When ordered GeS0.25Se0.25Te0.5 in Pm is calculated with rev-vdW-DF2, the hole effective mass mh* harmonically averaged over directions is 0.393 m_0.
We ran LDA on 4H-gallium monoselenide (+1% strain along [11-20], no Poisson relaxation) and found that its hole effective mass mh* harmonically averaged over directions is 0.195 m_0. In the lab, GaSe (P63mc) shows a hole mass of 1.33 m_e (film, 2 layers, in the basal plane, room-temperature ARPES).
We ran LDA on KO3Br in R3m (under +3% shear between [0001] and [11-20]) and found that its hole effective mass mh* harmonically averaged over directions is 0.769 m_0, its strain energy is 1.153 meV per atom and its shear stress is 0.826 GPa.
We ran PBEsol on Al5GaP6 in Cm (+3% biaxial (100) strain at constant perpendicular cell length) and found that its hole effective mass mh* harmonically averaged over directions is 0.312 m_0, its strain energy is 20.71 meV per atom and its average in-plane stress (tensile positive) is 5.150 GPa.
We ran PBE on a two-dimensional structure of Mo3S5Te (+1% equibiaxial in-plane strain) and found that its hole effective mass mh* harmonically averaged over directions is 3.196 m_0, its strain energy is 2.399 meV per atom and its mean in-plane stress (σxx + σyy)/2 (negative in compression) is 1.424 N/m.
We ran PBEsol on GaSc5N6 in P-6m2 (+1.5% uniaxial strain along [0001]) and found that its hole effective mass mh* harmonically averaged over directions is 0.295 m_0, its strain energy is 2.385 meV per atom and its uniaxial stress σ (positive in tension) is 3.961 GPa.
When ZrSi4GeN8 in I-4 (+0.8% isotropic strain within the (001) plane) is calculated with PBE (remark: doubtful), the hole effective mass mh* harmonically averaged over directions is 2.317 m_0.
We ran PBEsol on AgGaTe2 (silver gallium ditelluride) in I-42d (remark: doubtful: the gap is so narrow that the bands may be inverted) and found that its hole effective mass mh* harmonically averaged over directions is 0.074 m_0.
When Sn2PbSrO6 in Amm2 is calculated with PBE+D3(BJ), the hole effective mass mh* harmonically averaged over directions is 1.100 m_0.
We ran PBEsol on Bi2InGaO6 in P-6m2 (at 3 GPa) and found that its hole effective mass mh* harmonically averaged over directions is 1.305 m_0.
When AlF3 (aluminium trifluoride) in Pm-3m (+1% isotropic strain within the (001) plane) is calculated with r²SCAN+D3(BJ) (remark: doubtful), the hole effective mass mh* harmonically averaged over directions is 2.329 m_0.
We ran PBEsol on AlGaInP3 in P3m1 (+2% isotropic strain within the (0001) plane) and found that its hole effective mass mh* harmonically averaged over directions is 0.213 m_0, its strain energy is 8.603 meV per atom and its average in-plane stress (tensile positive) is 3.115 GPa.